compound	symmetry	method	mean atomic volume [Å^3/atom]	experimental value
InCa	I4/mmm	PBEsol	27	-
In3P2As	Imm2	PET-MAD-S 1.6+D3(BJ) (machine-learned potential)	26	-
ordered Hf0.5Ti0.5O2	I4_1/amd	PBEsol	10	-
SnGe	F-43m	GFN1-xTB (tight binding)	28	-
B1 zinc(II) oxide	-	SevenNet-l3i5 (machine-learned potential)	10	ZnO (P63mc): volume = 11.90 Å³/atom (298 K, diffraction)
Be2CaGe2	P4/nmm	MACE-MPA-0 (machine-learned potential)	16	volume = 16.03 Å³/atom (diffraction)
hcp Li	P63/mmc	RPBE	21	volume = 21.34 Å³/atom (78 K, diffraction)
thallium arsenic selenide	R3m	r²SCAN	30	volume = 28.50 Å³/atom (diffraction)
SnGe5	P3m1	MACE-MPA-0 (machine-learned potential)	25	-
ordered Al0.5Ga0.5As	Cm	MACE-MPA-0+D3(BJ) (machine-learned potential)	23	-
ordered AlP0.75As0.25	Amm2	GFN1-xTB (tight binding)	21	-
AlGa2ScO6	R3	PBEsol	10	-
Ti6CN5	C2/m	SevenNet-0 (machine-learned potential)	10	-
ordered HgSe0.5S0.5	P-4m2	LDA	26	-
ordered AgI0.75Br0.25	Pm-3m	vdW-DF2	32	-
Sn2ScKO6	Pmm2	PW91	14	-
Ni4CoGd	Cmmm	MACE-MPA-0 (machine-learned potential)	14	-
Ge2Hf3SiN8	Pm	PBEsol	14	-
Mo3B2	P4/mbm	PET-OMAD-S (machine-learned potential)	11	-
NiCoFe2	Pmmm	SevenNet-0 (machine-learned potential)	11	-
Pt2CoRh	C2/m	MACE-MPA-0 (machine-learned potential)	14	-
Al3PAs2	P3m1	PBE	23	-
SnGaCa2	Amm2	PBEsol	28	-
MgZnO2	Cm	PET-OMat-S+D3(BJ) (machine-learned potential)	12	-